crystal, symmetry, case, experiment, theory, remark, result
NbSc2LiO6, "R3, no. 146", (0001) in-plane biaxial strain of +3%, -, LDA, -, V/N 11.5 A^3/atom
ZnLiNaSe2, "P3m1, no. 156", -, -, r²SCAN, -, hole effective mass mh* harmonically averaged over directions 0.576 mₑ
YLa2Mg, "P4mm, no. 99", -, -, GAM, -, electronic DOS in a window of about ±0.2 eV centered on the Fermi energy 1.750 states/eV per atom; ⟨vF⟩ 2.033 10⁵ m/s
B20 RuGe, -, -1% uniaxial deformation along [001], "unstrained RuGe (B20 cubic, P213): band gap = 0.15 eV (ceramic, electrical resistivity)", r²SCAN, doubtful: the gap is so narrow that the bands may be crossed or inverted, computed minimum direct energy gap 0.294 eV
ZnAgAu2Y2Mg2, "P-4m2, no. 115", -, -, GGA-PBEsol, -, c33 107.7 GPa; c44 27.71 GPa; ν_VRH 0.371; polycrystalline longitudinal elastic wave velocity vl 3.719 km s⁻¹; S-wave velocity of the polycrystalline material 1.685 km s⁻¹; Debye temperature ΘD from the average sound velocity 208.9 K
Au2HgGeTe4, I-42m, -, -, vdW-DF-cx, -, electronic DOS in a window of about ±0.2 eV centered on the Fermi energy 0.162 states/eV per atom
Ag4Nb, "I4/m, no. 87", (001) in-plane biaxial strain of -1%, -, GGA-PBEsol, -, electronic DOS in a window of about ±0.2 eV centered on the Fermi energy 0.915 states/eV per atom; strain energy per atom 0.987 meV per atom; average of the two in-plane principal stresses (tension taken as positive) -1.251 GPa
VNiPt2, P4/mmm, -, -, GGA-PBEsol, -, heat of formation -0.41 eV per atom
InNaS2, "P3m1, no. 156", -, InNaS2 (R-3m): volume = 20.76 Å³/atom (diffraction), HSE, -, V/N 23.2 A^3/atom
3R-WS2, R3m, -1.2% uniaxial strain along [1-100], -, rev-vdW-DF2, -, avg. transverse strain εT 0.274 %
ordered Mg0.75Cd0.25Te, "P-43m, no. 215", -, -, rSCAN, -, V/N 34.1 A^3/atom
MoZr, "P4/nmm, no. 129", -, -, LDA, -, electronic DOS in a window of about ±0.2 eV centered on the Fermi energy 1.013 states/eV per atom
Ge3O4, "P21/c, no. 14", -, -, HSE, doubtful: it includes the strain energy of another functional's geometry, heat of formation -1.41 eV per atom
H5NBr2, "Imm2, no. 44", external pressure of 2 GPa, -, r2SCAN+D3(BJ), -, lowest optical phonon frequency at Γ (imaginary shown as negative) 79.50 cm^-1
PtIrNiMn, "Pmmm, no. 47", at the lattice parameters of VNiIrPt, -, HISS, -, computed electronic band gap 0.00 eV
ZnPdLa2As2O2, "P-4m2, no. 115", +1.6% uniaxial deformation along [100], -, HSEsol+SOC, -, electronic DOS in a window of about ±0.2 eV centered on the Fermi energy 0.336 states/eV per atom; strain energy per atom 1.668 meV per atom; σ_uniaxial (tensile > 0) 1.871 GPa
ordered In0.2Al0.8P0.2As0.8, "R3m, no. 160", -0.75% uniaxial deformation along [0001], -, OFR2, -, strain energy per atom 0.616 meV per atom; σ_uniaxial (tensile > 0) -0.970 GPa
AlB4N5, "I-4, no. 82", (001) in-plane biaxial strain of +3%, -, DSH, -, computed minimum direct energy gap 7.156 eV
Zn2ZrMg, "P4/mmm, no. 123", -, -, PET-MAD-S 1.6 (machine-learned potential), -, heat of formation -0.23 eV per atom
CdLi2Br4, "P-42m, no. 111", -, -, r²SCAN, -, computed electronic band gap 3.77 eV
Ca2SrAs2, "P-3m1, no. 164", (0001) in-plane biaxial strain of -2.4%, -, r2SCANh, -, computed minimum direct energy gap 2.675 eV
ordered Al0.5In0.5P0.5Sb0.5, "Cm, no. 8", -, -, r2SCAN+SOC, doubtful, me* 0.15 mₑ
PtZrGe, "F-43m, no. 216", -, -, r²SCAN, -, me* 1.10 mₑ
HgCs2SiSe4, "I-4, no. 82", at the lattice parameters of Cs2HgGeSe4, -, HSE, -, computed electronic band gap 2.30 eV
BaP3, "C2/m, no. 12", (100) in-plane biaxial strain of +2%, -, HSE, -, computed electronic band gap 1.17 eV
NiGa2Se4, I-42m, -, -, PBEsol+SOC, -, electronic DOS in a window of about ±0.4 eV centered on the Fermi energy 0.674 states/eV per atom; largest local spin magnetic moment μ_spin 0.703 μ_B; magnitude of the largest atomic orbital magnetic moment 0.075 μ_B
Ti3La4O12, "R-3, no. 148", (11-20) in-plane biaxial strain of +1.2%, "Ti3La4O12 (R-3): optical gap = 3.9 eV (at an unstated temperature, from a diffuse-reflectance Tauc plot, on a powder)", HISS, -, computed minimum direct energy gap 5.299 eV
PuCs2Br6, "P-3m1, no. 164", -, -, GGA-PBEsol, -, Debye temperature ΘD from the average sound velocity 101.6 K
discandium carbide, "I41/amd, no. 141", -, -, HSE12s, doubtful, computed minimum direct energy gap 0.685 eV
Sn2CaS3, "P-3m1, no. 164", -, -, GGA-PBEsol, -, me* 0.19 mₑ
zinc germanate, "Cmmm, no. 65", -, "Zn2GeO4 (willemite, R-3): band gap = 4.6 eV", TPSS, -, computed electronic band gap 0.96 eV
Mo2ZrN, "P4/nmm, no. 129", -, -, WC, -, electronic DOS in a window of about ±0.2 eV centered on the Fermi energy 0.541 states/eV per atom